Simulation summary

Ta2TiC3 (P-3m1) | PET-MAD-S 1.6 (machine-learned potential) | cell volume per atom 11 Å³/atom
In3B3P5As (P3m1), +2% uniaxial strain along [0001], other dimensions held | PBE | nearest-neighbor distance averaged over all atoms 2.212 Å | d_min(P–first shell) 1.979 Å | d_max from P to its first coordination shell 2.538 Å
BaPbO3 (Imma), +0.5% uniaxial strain along [100] | r2SCAN | E_strained − E_unstrained 0.137 meV per atom | uniaxial stress (tension positive) 0.807 GPa
ScAlO3 (R-3c), at 5 GPa | rigid-ion Morse (force field) | cell volume per atom 10 Å³/atom [expt.: ScAlO3 (Pnma) at ambient pressure: volume = 9.30 Å³/atom (diffraction)]